Ag2TlBiI4Br2 (P1) by DFT-r2SCAN (remark: doubtful) => hole mass (harmonic mean over directions) 1.504 m_e
AlSbO4 (No. 14) by DFT-PBEsol => formation energy -2.14 eV per atom
AuPN2 (No. 122) by PET-OMat-S (machine-learned potential) => volume 11.5 Å³ per atom
Zn2Ba2O2SeTe (No. 156) by DFT-PBEsol => volume 23.7 Å³ per atom
PbCsO6I (No. 149) by SevenNet-0 (machine-learned potential) (remark: without LO-TO splitting) => highest zone-center phonon 616 cm⁻¹
Ga3NiRu2 (No. 123) by OFR2 => density of states within about 0.4 eV of the Fermi level 0.592 states/eV per atom
Zn2CdMgTe4 (No. 160) by DFT-r2SCAN => calculated band gap 1.41 eV
GaRuLa2Sb (No. 123) by PBEsol+DMFT => largest lasting moment of a d shell in the paramagnet 0.073 μB, largest instantaneous moment of a d shell 1.411 μB, mass enhancement of the quasiparticles 1.033
TlKH2I4 (No. 97) by DFT-r2SCAN => formation energy -0.73 eV per atom
InCdPS (No. 160), +2.4% uniaxial strain along [0001] by DFT-r2SCAN => lattice constant a 4.139 Å, lattice constant c 20.96 Å, density 4.650 g/cm³, mean distance to the nearest neighbour 2.549 Å, shortest distance from P to its first shell of neighbours 2.535 Å, longest distance from P to its first shell of neighbours 2.566 Å
CdI2-type HfSe2, +3.6% shear strain between [1-100] and [11-20] by HSEsol => calculated smallest direct gap 1.877 eV; vs lab value: unstrained HfSe2 (1T, P-3m1): smallest direct gap = 2.02 eV (reflectivity)
AgNbHf2 (No. 123) by WC => density of states within about 0.2 eV of the Fermi level 0.999 states/eV per atom, mean Fermi velocity 3.712 10⁵ m/s